DFT results

1. Li2NbF6 in No. 162, (10-10) facet, 4.3 Å thick film: DFT-PBEsol (remark: doubtful: a missing or small moment may come from starting with too little spin, or none) vacuum work function 2.71 eV
2. Fe4Pt2Pd2Ni, thin film exposing the (100) face, thickness ≈ 11 Å, indices referred to the ordered cell, Co substituted for the outermost Pd: DFT-PBEsol vacuum work function 4.53 eV
3. FeNbF6 in No. 225, neutral F monovacancy, 32-atom simulation cell: DFT-PBEsol near-Fermi-level density of states (DOS, window half-width ≈ 0.4 eV) 0.483 states/eV per atom, spin polarisation near the Fermi level -98.62 %, net spin magnetization integrated over the cell 11 μ_B, largest single-site spin moment (m_max) 3.471 μ_B
4. Al6PAs5 in No. 5: DFT-PBEsol average volume per atom 22.4 Å^3/atom
5. Rh5Ge3 in No. 55, (100) facet, 8.1 Å thick film: DFT-HSE06 (remark: doubtful: it includes the strain energy of another functional's geometry) specific surface energy 1.73 J/m^2
6. Ga4Al2N3As2P in No. 146: DFT-HSE06 (remark: doubtful: it includes the strain energy of another functional's geometry) excess enthalpy over a mechanical mixture of R3 Ga4Al2N3P3 and R3 Ga4Al2N3As3 2.232 meV/atom
7. Zr2Ni3CuGa2 in No. 156: SevenNet-0 (machine-learned potential) softest optical mode frequency at q = 0 (negative if unstable) 78.62 cm-1
8. UMoC2 in No. 62, (100) facet, 11.2 Å thick film: DFT-PBEsol near-Fermi-level density of states (DOS, window half-width ≈ 0.2 eV) 1.221 states/eV per atom
9. YZnPS in No. 166, 2D sheet, 2-layer-thick film: DFT (LDA) EA 5.36 eV
10. Sr2AsCl in No. 166, (11-20) facet, 11.1 Å thick film: DFT-PBEsol ionization energy 3.50 eV
11. Sn3Pt2S8Se2 in No. 156, neutral S monovacancy (site 4 of 8), 60-atom supercell, elemental reference states: MACE-MPA-0 (machine-learned potential) (remark: doubtful: it includes the strain energy of another functional's geometry) ΔE_f 1.75 eV
12. Cs2AgCuO4 in No. 38: DFT-HSE06 theoretical max. energy gap near E_F 2.816 eV, theoretical HOMO-LUMO gap 2.816 eV
13. Al4N3P in No. 36, O dopant on a N site (site 1 of 2), 1 in every 18 substituted: DFT-PBEsol substitution energy E_sub -1.36 eV
14. Ca2Ni4PAs3 in P-4m2: r²SCAN+SOC near-Fermi-level density of states (DOS, window half-width ≈ 0.4 eV) 0.570 states/eV per atom
15. Sc3RhNi2Ge3 in Amm2: LAK near-Fermi-level density of states (DOS, window half-width ≈ 0.4 eV) 0.475 states/eV per atom
16. Ga5P4As in I-4m2, (100) surface, 5.8 Å film: MACE-MPA-0 (machine-learned potential) specific surface energy 0.70 J/m^2
17. K2Cr2O7 (potassium dichromate) in No. 15: DFT-HSE06 length of lattice vector a 13.25 Å, lattice parameter b 7.503 Å, length of lattice vector c 7.516 Å; vs expt.: a = 13.06, b = 7.37, c = 7.43 Å (X-ray diffraction, on the paper's own axes)
18. BiSb3Se8 in No. 1: r²SCAN+D3(BJ) CBM effective mass 0.22 m₀
19. alpha′-Ag3In: rev-vdW-DF2 (remark: doubtful) near-Fermi-level density of states (DOS, window half-width ≈ 0.4 eV) 0.328 states/eV per atom
20. Ta2Nb4C3 in No. 8, W dopant on a Nb site (site 4 of 4), 1 in every 12 substituted: DFT-PBEsol substitution energy E_sub 0.48 eV
21. Ga2S2Te in I41md, Na substituting for Ga, 1 in 16: DFT-r2SCAN substitution energy E_sub 0.90 eV
22. cinnabar-type mercury selenide, Sn dopant on a Se site, 1 in every 12 substituted: rMS-RPBEl (remark: doubtful: it includes the strain energy of another functional's geometry) substitution energy E_sub 1.20 eV
23. InGa6P3As4 in No. 160, neutral Ga monovacancy (site 3 of 6), 42-atom supercell, elemental reference states: DFT (LDA) (remark: doubtful: it includes the strain energy of another functional's geometry) ΔE_f 3.42 eV
24. M'-LuTaO4 in P2/c, Au substituting for Ta, 1 in 4: PET-MAD-S 1.6 (machine-learned potential) substitution energy E_sub 12.55 eV
25. Ba2N (dibarium nitride) in No. 166, (11-20) facet, 3.9 Å thick film: PET-OMat-S (machine-learned potential) specific surface energy 0.11 J/m^2
26. Ta4CN in No. 12: DFT-PBEsol (remark: without LO-TO splitting) top zone-centre optical mode 681 cm-1
27. TiWCoPt in Pmmm, Pb substituting for Pt, 1 in 8: r²SCAN+rVV10+SOC near-Fermi-level density of states (DOS, window half-width ≈ 0.4 eV) 0.785 states/eV per atom
28. HfPt3Pd4 in No. 12, Ta dopant on a Hf site, 1 in every 4 substituted: r²SCAN+rVV10 (remark: doubtful: it includes the strain energy of another functional's geometry) substitution energy E_sub 1.22 eV
29. AgInSe2 in R-3m, Zn substituting for In, 1 in 7: DFT-HSE06 (remark: doubtful: it includes the strain energy of another functional's geometry) substitution energy E_sub 0.94 eV
30. Sr2MgS3 in No. 164, (10-10) facet, 3.5 Å thick film: HISS theoretical lowest direct band-gap energy E_dir 2.210 eV
31. In4Ga4P3As5 in P3m1, neutral In-on-As antisite (site 3 of 5), 48-atom cell: DFT-PBEsol (remark: doubtful) net spin magnetization integrated over the cell 0.134 μ_B, largest single-site spin moment (m_max) 0.012 μ_B
32. Ca6S5 in C2/m, neutral H interstitial, 33-atom cell: DFT-PBEsol theoretical max. energy gap near E_F 2.159 eV, theoretical HOMO-LUMO gap 0.000 eV